Computed values

| Compound | Symmetry | Case | Theory | Remark | Result | experiment |
|---|---|---|---|---|---|---|
| B5N4P | No. 160 | - | PET-MAD-S 1.6 (machine-learned potential) | - | volume 6.8 Å³ per atom | - |
| GeSiO4 | No. 109 | - | GLLB-SC | - | calculated smallest direct gap 5.280 eV | - |
| delafossite InCuO2 | - | (10-10) biaxial strain, ε = +0.5% | DFT-PBEsol | doubtful | hole mass (harmonic mean over directions) 2.311 m_e | - |
| hexagonal InN | - | (10-10) biaxial strain, ε = -3% | DFT (LDA) | - | volume 14.5 Å³ per atom | unstrained InN (P63mc): volume = 15.39 Å³/atom (diffraction) |